At the PET-OMat-S (machine-learned potential) level, δ-TiH2 in Fm-3m (pressure: 6 GPa) (remark: without LO-TO splitting) shows an ω_max(Γ) of 1338 cm^-1.
According to MEAM (force field), Al2NiCo in Cmmm (remark: doubtful: it relaxed to a cell whose proportions differ from the given one's by over 8%; without LO-TO splitting) has an ω_max(Γ) of 470 cm^-1.
At the LDA level, rock-salt ScN in Fm-3m (+4.5% biaxial strain in the (001) plane) (remark: without LO-TO splitting) shows an ω_max(Γ) of 397 cm^-1. As measured, ScN (Fm-3m) has a highest zone-centre phonon of 340.7 cm⁻¹ (film, spectroscopic ellipsometry).
According to MACE-MPA-0 (machine-learned potential), GaScLa2O6 in Fm-3m (remark: without LO-TO splitting) has an ω_max(Γ) of 777 cm^-1.